First-principles data

| crystal | space group | system | measured | method | result |
|---|---|---|---|---|---|
| CsAlC2O6 | R-3 | - | - | r2SCAN | theoretical band gap 5.23 eV |
| tetragonal Al3GaN4 | P-4m2, No. 115 | biaxial ε_∥ = -1%, (100) plane | - | r2SCAN | mean atomic volume 10.5 Å³/atom |
| rhombohedral AlCdAsS | R3m, No. 160 | - | - | HSE06 | theoretical band gap 2.16 eV |
| tetragonal CuPdSc2 | P4/mmm, No. 123 | - | - | optB88-vdW | compression modulus 103 GPa |
| 2H-MoTe2 | P63/mmc | +2% biaxial strain in the (0001) plane | MoTe2 (P63/mmc): smallest direct gap 1.06 eV (roughly, as the A exciton's energy, at an unstated temperature, by spectroscopic ellipsometry, on exfoliated multilayer flakes) | LDA | theoretical minimum vertical band gap 0.845 eV |
| Si3C | P3m1 | at 12 GPa | - | PBEsol | mean density of states in a window of roughly ±0.4 eV centred on E_F 0.297 states/eV per atom |
| Li5AuO2Te | P4/mmm | - | - | PBEsol | minimum optical phonon frequency ω_min at the Γ point (imaginary modes negative) 81.31 1/cm |
| tetragonal In5P4As | I-4m2, No. 119 | - | - | GFN1-xTB (tight binding) | minimum optical phonon frequency ω_min at the Γ point (imaginary modes negative) 32.61 1/cm |